crystal & symmetry & case & theory & remark & result & experimental value \\
\hline
VCr$_{7}$ & I4/mmm, No. 139 & - & PBEsol & - & minimum optical phonon frequency ω$_{min}$ at the Γ point (imaginary modes negative) 191.8 cm-1 & - \\
Ti$_{3}$Mo$_{2}$Rh & P4/mmm, No. 123 & - & HSE06 & doubtful: it includes the strain energy of another functional's geometry & ΔH$_{f}$ -0.4 eV/atom & - \\
K$_{2}$Tl$_{3}$InI$_{6}$ & C2, No. 5 & - & r2SCAN & - & D$_{calc}$ 4.935 g/cm3; average nearest-neighbour interatomic distance 3.519 angstrom; a-axis lattice constant 8.634 angstrom; cell length b 15.01 angstrom; lattice constant c 8.634 angstrom; β (conventional cell) 109.4 ° & - \\
ScAu$_{5}$Si & P4/mmm, No. 123 & - & r2SCAN+SOC & - & mean atomic volume 18 A^3/atom & - \\
WNbS2Se2 & P3m1 & - & rVV10 & without LO-TO splitting & highest-frequency Γ mode without LO–TO splitting 378 cm-1 & - \\
3R-NbS2 & R3m & +1% biaxial strain in the (0001) plane, other dimensions held & optB88-vdW & without LO-TO splitting & highest-frequency Γ mode without LO–TO splitting 372 cm-1 & unstrained NbS2 (3-layer polytype, R3m): highest zone-centre phonon 450 cm⁻¹ (Raman spectroscopy) \\
AgSnP & R3m, No. 160 & - & HSE06 & - & ΔH$_{f}$ 0.0 eV/atom & - \\
ScIn$_{2}$N$_{3}$ & Imm2, No. 44 & - & PBEsol & - & ΔH$_{f}$ -0.6 eV/atom & - \\
BaCe2Se3 & P-3m1 & - & PBEsol & - & magnetic moment per atom 0.3 Bohr magnetons per atom & - \\
ZrMoGe$_{4}$ & Cmmm, No. 65 & - & r2SCAN & - & computed band-gap energy 0.0 eV & - \\
PtTe3 & P4/mmm & - & r2SCAN & - & ΔH$_{f}$ 0.1 eV/atom & - \\
ScGaAl2N4 & Cm & -3% uniaxial strain along [001], other dimensions held & HSE06 & - & computed direct band gap 4.886 eV & - \\